formula; symmetry; system; experiment; theory; remark; result
Ag3 Te8 Y3 Zr1; R3̄m, #166; using the Y₃In₃ZrTe₈ cell parameters; -; HSE06 hybrid DFT; -; calculated E_gap 0.97 eV
Ga3 Ir1 Rh2 Sc3; P6̄2m, #189; -; -; r2SCAN meta-GGA; -; calculated E_gap 0.00 eV
Y4Rh4PbSi3; I4mm; -; -; HSE06 hybrid DFT; -; calculated E_gap 0.00 eV
Nb1 Sn2 Ta2; P4/mbm, #127; -; -; DFT-LDA; doubtful: it includes the strain energy of another functional's geometry; E_f 0.23 eV/atom
Ca2SnI6; C2/m; -; -; DD-r²SCANH; -; calculated E_gap 3.85 eV
Mg1 Rh5; R32, #155; ε_biax = -2.4% in the (0001) plane; -; HSE12s; -; "average DOS within approximately ±0.2 eV of the Fermi level 0.974 states/eV per atom; energy difference ΔE with respect to the unstrained lattice 23.12 meV per atom; direction-averaged in-plane stress σip (positive for tension) -11.52 GPa"
ordered InAs₀.₆Sb₀.₄; I4̄m2, #119; -; InAs0.6Sb0.4 (random alloy without CuPt ordering, F-43m): band gap = 0.12 eV (film, 13 K, photoluminescence); DFT-LDA; -; calculated E_gap 0.00 eV
MgZnSi2SbP3; P1; -; -; DFT (PBEsol); -; "longitudinal wave speed cL in a polycrystal 5.865 km s⁻¹; transverse acoustic velocity vT in polycrystalline form 3.213 km s⁻¹; Debye temperature ΘD from the average sound velocity 383.2 K"
ordered ZnSe₀.₆S₀.₂Te₀.₂; Cm, #8; ε_biax = -1% in the (001) plane; -; GW (G₀W₀@HSE06); -; calculated lowest direct band-gap energy E_dir 2.534 eV
TiPdGe; F-43m; +1.5% biaxial strain in the (110) plane; unstrained TiPdGe (P-62m): volume = 15.52 Å³/atom (293 K, diffraction); DFT (PBEsol); -; atomic volume 17.3 Å^3/atom
Zr6Cr3NiIr2; Cmmm; -; -; r2SCAN meta-GGA; -; "average DOS within approximately ±0.4 eV of the Fermi level 0.709 states/eV per atom; DOS spin polarization near EF -37.11 %; largest local magnetic moment (spin contribution) 2.231 μB"
Mo1 Si2 Zr3; Cmmm, #65; -; -; r²SCAN+SOC; -; average DOS within approximately ±0.2 eV of the Fermi level 0.666 states/eV per atom
Cr1 Fe1 Ta2; Fm3̄m, #225; -; -; r2SCAN meta-GGA; -; "average DOS within approximately ±0.2 eV of the Fermi level 0.292 states/eV per atom; ⟨vF⟩ 4.158 10⁵ m/s"
Mg5 S2 Te4 Zn1; Cm, #8; -; -; HSE06 hybrid DFT; -; calculated E_gap 2.50 eV
CaB2TiO6; R-3c; -; -; DFT (PBEsol); -; "hole eff. mass (directional harmonic avg.) 2.004 m_0; arithmetic mean of the Voigt and Reuss shear moduli 50.58 GPa; isotropic Young's modulus in the Voigt–Reuss–Hill (VRH) scheme 134.0 GPa; elastic stiffness constant C11 272.4 GPa; elastic stiffness constant C12 89.82 GPa"
Zr8As3P; I4mm; -; -; DFT (PBEsol); -; bulk modulus B 138 GPa
Ba2 Co1 Si1; R3m, #160; -; -; DFT (PBEsol); -; E_f -0.22 eV/atom
Ba2 Ga1 O6 V1; Fm3̄m, #225; using the Ba₂GaTaO₆ cell parameters; -; DFT-LDA; -; calculated E_gap 1.42 eV
Cr1 Ni3 Zn2; P4/mmm, #123; using the MoNi₃Zn₂ cell parameters; -; PET-OMat-S (machine-learned potential); -; frequency of the lowest Γ-point optical mode (negative values denote imaginary frequencies) 91.51 cm⁻¹
Mo2P3; P-6m2; +1.5% biaxial strain in the (0001) plane; -; r2SCAN meta-GGA; -; εzz (z normal to the (0001) plane) -0.805 %
Au1 Ti1 Zr1; I4mm, #107; -; -; DFT (PBEsol); -; bulk resistivity at room temperature 25.8 uOhm cm
RuRh2Al3; P4/mmm; -; -; HSE06 hybrid DFT; -; calculated E_gap 0.00 eV
Cd4 Se1 Te5 Zn2; P3m1, #156; -; -; DFT (PBEsol); -; atomic volume 31.0 Å^3/atom
As3 In4 N1; Pmm2, #25; using the In₄NP₃ cell parameters; -; HSE06 hybrid DFT; -; calculated E_gap 0.00 eV
Al2 Pt1 Ru1; Fm3̄m, #225; using the PtNiAl₂ cell parameters; -; DFT-LDA; -; "average DOS within approximately ±0.2 eV of the Fermi level 0.267 states/eV per atom; ⟨vF⟩ 5.016 10⁵ m/s"
Cu1 In1 Mg1 S4 Zn1; I4̄, #82; -; -; DFT (PBEsol); doubtful; "mean electronic dielectric constant ε∞ 6.928; mean long-wavelength refractive index 2.632"
Ca1 Pt1 Si1 Sn2; I4mm, #107; -; -; PBEsol+U+SOC; -; average DOS within approximately ±0.2 eV of the Fermi level 0.258 states/eV per atom
InGa6P5As2; R3m; -0.75% uniaxial strain along [11-20]; -; r2SCAN meta-GGA; -; calculated E_gap 0.84 eV
Br4 Fe1 Rb2; I4/mmm, #139; -; -; MACE-MPA-0 (machine-learned potential); not the ground state; "arithmetic mean of the Voigt and Reuss shear moduli 7.71 GPa; isotropic Young's modulus in the Voigt–Reuss–Hill (VRH) scheme 19.85 GPa; elastic stiffness constant C11 26.95 GPa; elastic stiffness constant C12 8.67 GPa; elastic stiffness constant C13 10.51 GPa; elastic stiffness constant C33 26.78 GPa"
YNiB2; Amm2; -; -; DFT (PBEsol); -; atomic volume 13.3 Å^3/atom
Au2 Cu1 Zn2 Zr1; C2/m, #12; -; -; r2SCAN meta-GGA; -; "length of lattice vector a 7.578 Å; length of lattice vector b 4.386 Å; length of lattice vector c 5.923 Å; theoretical density 11.46 g/cc; nearest-neighbor distance averaged over all atoms 2.652 Å; average distance from Zr to its 14 nearest neighbors 3.008 Å"
H1 Li1 S1; Ama2, #40; using the LiHSe cell parameters; -; DFT (PBEsol); -; static k value 5.9